First-principles data

According to PBE, magnesite (magnesium carbonate) (under biaxial strain of +3% in the (11$\bar{2}$0) plane, other dimensions fixed) (remark: doubtful) has a hole mass (harmonic mean over directions) of 3.230 m_e.

At the HSE06@PBE level, rhombohedral CsKH$_{6}$SnO$_{6}$ (space group R3) (under biaxial strain of +3% in the (0001) plane, other dimensions fixed) shows a calculated band gap of 5.34 eV.

At the PBE level, rhombohedral HfZrCSe (space group R3m) (-1.2% (0001) biaxial strain) (remark: doubtful: the smearing may have much effect on the result) shows a density of states at the Fermi level of 0.298 states/eV per atom.

At the PW91 level, HfCo2Cu (space group P3m1) (remark: doubtful: it includes the strain energy of another functional's geometry) shows a formation energy of 0.32 eV/atom.

At the PBE level, orthorhombic TiW (space group Cmmm) (under biaxial strain of +1.6% in the (010) plane, other dimensions fixed) shows a density of states within about 0.2 eV of the Fermi level of 1.461 states/eV per atom, a mean Fermi velocity of 3.801 10⁵ m/s, an energy relative to the unstrained cell of 9.993 meV/atom and a mean in-plane stress, positive in tension of 6.473 GPa.

According to SevenNet-l3i5 (machine-learned potential), AsB3O6 (space group C2) has a shear modulus (Hill average) of 31.96 GPa, a Young's modulus (Hill average) of 79.61 GPa, a Poisson's ratio (Hill average) of 0.245, a longitudinal speed of sound in a polycrystal of 5.641 km/s, a transverse speed of sound in a polycrystal of 3.276 km/s and an elastic Debye temperature of 481.8 K.

At the PBEsol level, MgZn2O3 (space group Cmc21) (Cmc21 order with 56% unlike pairs) shows a lattice constant a of 3.262 Å, a lattice constant b of 16.84 Å, a lattice constant c of 5.182 Å, a density of 4.740 g/cm³ and a mean distance to the nearest neighbour of 1.969 Å.

At the PBEsol level, Mg2ScTa (space group Pmm2) shows a longest distance from Sc to its first shell of neighbours of 3.175 Å.

According to PBE, zinc-blende SiGe (space group F-43m) has a bulk modulus of 74 GPa.

According to PBEsol, orthorhombic Cd$_{2}$Hg$_{2}$ZnS$_{5}$ (space group Imm2) has a volume of 23.8 Å³/atom.

At the HSE06@PBE level, trigonal ordered AlSe$_{0.5}$S$_{0.5}$ (space group P3m1) (+4.5% (0001) biaxial strain) shows a calculated band gap of 1.69 eV.

According to PBE, cubic BST50 (space group Fm$\bar{3}$m) (under biaxial strain of +2.4% in the (001) plane, other dimensions fixed) has a calculated band gap of 1.68 eV. Measurements on BaSrTi2O6 (alloy, Pm-3m) find a band gap of 3.46 eV (film, optical absorption edge).

At the PET-OMat-S (machine-learned potential) level, tetragonal ordered In0.25Ga0.25Al0.5N (space group P-42m) shows a bulk modulus of 165 GPa.

According to HSE06@PBE, monoclinic In$_{2}$AlAs$_{3}$ (space group Pm) (uniaxially strained by -2.4% along [100]) has a calculated smallest direct gap of 0.949 eV.

At the PBE+D3(BJ) level, YAlO3 (space group P3m1) shows a lowest optical phonon at the zone centre (negative if imaginary) of 137.1 cm⁻¹, a mean electronic relative permittivity of 4.001, a long-wavelength refractive index (mean over directions) of 2.000 and a birefringence (extraordinary less ordinary index) of -0.083. Measurements on YAlO3 (Pnma) find a refractive index of 1.938 (at 589 nm) and a size of the birefringence of 0.017 (single crystal, at 589 nm). Measurements on YAlO3 (orthorhombic distorted perovskite (Pbnm), Pnma) find an electronic permittivity of 3.677 (single crystal, along a, 300 K, spectroscopic ellipsometry).

At the LDA level, trigonal TaAsBr (space group P$\bar{3}$m1) shows a volume of 19.7 Å³/atom.

According to rev-vdW-DF2, Sn6S5Se (space group Amm2) has a formation energy of -0.57 eV/atom.

At the PBEsol level, trigonal ordered CdS$_{0.5}$Se$_{0.5}$ (space group P3m1) (uniaxially strained by +1.5% along [0001]) shows a mean transverse strain of -0.481 %.

At the PBE+D3(BJ) level, monoclinic W$_{2}$MoS$_{6}$ (space group Cm) (+1.2% (001) biaxial strain) shows a calculated band gap of 0.91 eV.

According to PBEsol, orthorhombic lead zirconium oxide (space group Pnma) (+3% strain along the [010] axis, no transverse cell relaxation) (remark: doubtful) has a hole mass (harmonic mean over directions) of 0.790 m_e.

At the PBEsol level, orthorhombic Te$_{2}$Ta$_{2}$Se$_{9}$ (space group Fdd2) shows an electron effective mass of 0.74 m_e.

At the PBE level, rutile molybdenum dioxide (uniaxially strained by -1% along [110]) shows a mean transverse strain of 0.172 %.

According to PBEsol+D3(BJ), orthorhombic magnesium selenate (space group Cmcm) has a calculated band gap of 2.37 eV.

According to LDA, PdNi3Si4 (space group Pm) (+3% biaxial strain in the (001) plane) has a density of states within about 0.2 eV of the Fermi level of 0.254 states/eV per atom, an energy relative to the unstrained cell of 17.98 meV/atom and a mean in-plane stress, positive in tension of 7.618 GPa.

According to SevenNet-0 (machine-learned potential), monoclinic IrCo$_{3}$GeSi$_{3}$ (space group Pm) has a bulk modulus of 190 GPa.

At the PBE level, cubic Hf$_{4}$CN$_{3}$ (space group Pm$\bar{3}$m) shows a bulk modulus of 265 GPa.

According to r2SCAN, stishovite (silicon dioxide) has a calculated smallest direct gap of 6.482 eV. Measurements on it find an optical gap of 8.75 eV (single crystal, 290 K, optical absorption threshold).

At the MACE-MPA-0+D3(BJ) (machine-learned potential) level, orthorhombic TiYAl$_{2}$O$_{6}$ (space group Imm2) shows a volume of 9.7 Å³/atom.

At the GFN1-xTB (tight binding) level, β-Si3N4 (space group P63/m) (-1.5% biaxial strain in the (10-10) plane) shows a hole mass (harmonic mean over directions) of 1.718 m_e, an energy relative to the unstrained cell of 5.618 meV/atom and a mean in-plane stress, positive in tension of -5.367 GPa.

At the PBE+D3(BJ) level, orthorhombic ordered Sn$_{0.5}$Si$_{0.5}$O$_{2}$ (space group Pmmm) (at 10 GPa) shows an electron effective mass of 0.27 m_e.

According to PBE, monoclinic TaNbAsP (space group Cm) (-2.25% (010) biaxial strain) has a density of states within about 0.2 eV of the Fermi level of 0.152 states/eV per atom, an energy relative to the unstrained cell of 14.59 meV/atom and a mean in-plane stress, positive in tension of -6.229 GPa.

According to r2SCAN, Si4CSn3 (space group Pm) (+2% uniaxial strain along [010]) has a lattice constant a of 5.621 Å, a lattice constant b of 3.947 Å, a lattice constant c of 7.990 Å, a density of 4.502 g/cm³, a mean distance to the nearest neighbour of 2.243 Å and a shortest distance from Sn to its first shell of neighbours of 2.267 Å.